Calculated properties

With r²SCAN+rVV10, we obtain for Li2HfS3 (P-3m1) an average volume per atom of 19.6 A^3/atom.

With PBE, we obtain for RbPrSe2 (R-3m) an average volume per atom of 33.9 A^3/atom. In experiments on it, the volume is 32.34 Å³/atom (153 K, diffraction).

With r2SCAN, we obtain for RbSrPd4Tl2 (No. 10) an average volume per atom of 26.5 A^3/atom.

With PBE, we obtain for CrNiP (No. 62) an average volume per atom of 11.5 A^3/atom.

Calculations on NaCl-type thulium phosphide with PBE yield an average volume per atom of 21.7 A^3/atom.

With r2SCAN, we obtain for Li2MgHfO4 (I-4m2) an average volume per atom of 9.8 A^3/atom.

Calculations on In2Te3 (diindium tritelluride) (No. 12) with r²SCAN+rVV10 yield an average volume per atom of 36.5 A^3/atom. In the lab, In2Te3 (F-43m) shows a volume of 35.18 Å³/atom (diffraction).

With r2SCAN, we obtain for CuAuO2 (No. 12) an average volume per atom of 12.7 A^3/atom.

Calculations on Na3LiPt2S6 (C2/m) with PBE yield an average volume per atom of 18.9 A^3/atom.

With r2SCAN, we obtain for Lu3Pt4Ge4 (Immm) an average volume per atom of 17.9 A^3/atom.

Calculations on ReCl5 (rhenium(V) chloride) (No. 15) with r²SCAN+rVV10 yield an average volume per atom of 23.9 A^3/atom.

With PBE, we obtain for Nb5C4S (R-3m) an average volume per atom of 13.4 A^3/atom.